DFT results

As measured, InO(OH) (Pmn21) has a volume of 9.80 Å³/atom (diffraction). We ran DFT (r2SCAN) on InO(OH) (space group Pmn2$_{1}$) and found that its volume is 10.0 Å³/atom. We ran optB86b-vdW on Rb2SrSbI (space group P4/nmm) and found that its volume is 47.1 Å³/atom. When Li$_{2}$ZrBr$_{4}$Cl$_{2}$ (space group Cc) is calculated with DFT (r2SCAN), the volume is 26.9 Å³/atom. When Bi$_{4}$O$_{5}$Se (space group Cmme) is calculated with r2SCAN+rVV10, the volume is 18.0 Å³/atom. When LiCaAlN$_{2}$ (space group P2$_{1}$/c) is calculated with DFT (r2SCAN), the volume is 11.4 Å³/atom. When Ca$_{6}$LuPt$_{3}$ (space group P6$_{3}$mc) is calculated with DFT (PBE), the volume is 28.7 Å³/atom. We ran optB86b-vdW on Lu2Se3 (space group R-3c) and found that its volume is 26.9 Å³/atom. In experiments on CoO(OH) (P63/mmc), the volume is 7.77 Å³/atom (diffraction). When CoO(OH) (space group Pmn2$_{1}$) is calculated with r2SCAN+U, the volume is 6.8 Å³/atom.